Simulation summary

Cs3Mn2O4 [Fddd, no. 70] by PBE+U -> average volume per atom 21 A^3/atom [experimental value: Cs3Mn2O4 (P21/c): volume 21.61 Å³/atom (298 K, diffraction)]
RhCo2Ag [P3m1, no. 156] by GGA-PBEsol -> calculated bandgap energy 0.0 eV
WTi2VO8 [C222, no. 21], +3.6% uniaxial strain along [010] by GGA-PBEsol -> total magnetic moment per atom 0.2 μB per atom
wurtzite AlN [P63mc] by GGA-PBEsol -> bulk modulus 202 GPa [experimental value: bulk modulus 210 GPa (wurtzite, 300 K, adiabatic, derived from single-crystal stiffnesses)]
PbB2CGe [Ima2, no. 46] by GGA-PBEsol -> longest Ge–neighbour distance in the first coordination sphere 2.227 Å
Fe6Co [C2/m, no. 12] by GGA-PBE -> shortest Co–neighbor distance in the first coordination shell 2.454 Å, longest Co–neighbour distance in the first coordination sphere 2.462 Å
SbB5P6 [Amm2] by optB88-vdW (remark: doubtful: it includes the strain energy of another functional's geometry) -> formation energy per atom 0.4 eV atom⁻¹
InScO3 [P6_3/mmc, no. 194], on the lattice of InAlO3 by GGA-PBEsol (remark: doubtful) -> hole conductivity effective mass (directional harmonic mean) 1.172 m₀
ZrTiN2O [Cm, no. 8], at 5 GPa by GGA-PBEsol -> average volume per atom 11 A^3/atom
Ta2Hf2CN3 [P-6m2, no. 187], on the lattice of Ta2Nb2CN3 by r2SCAN meta-GGA -> calculated bandgap energy 0.0 eV
ScAlN2 [P3m1, no. 156], on the lattice of GaAlN2 by DFT-LDA (remark: without LO-TO splitting) -> highest-frequency Γ mode without LO–TO splitting 788 1/cm
InGaPAs [R3m, no. 160] by vdW-DF (remark: without LO-TO splitting) -> highest-frequency Γ mode without LO–TO splitting 294 1/cm
Ag6TeSe5 [P3m1, no. 156], -3% biaxial strain in the (0001) plane by GGA-PBE -> average volume per atom 26 A^3/atom
GeSi3C4 [Pmm2, no. 25], -3% biaxial strain in the (001) plane by r2SCAN+rVV10 -> average volume per atom 11 A^3/atom
In2O2ClBr [Pmm2, no. 25], +0.75% shear strain between [100] and [001] by SevenNet-0+D3(BJ) (machine-learned potential) -> energy difference ΔE with respect to the unstrained lattice 0.041 meV per atom, shear component of the stress tensor 0.083 GPa
ScGe2GaTe5 [P3m1], on the lattice of ScGe2SbTe5 by DFT-LDA -> mean density of states in a window of roughly ±0.2 eV centred on EF 0.376 states/eV per atom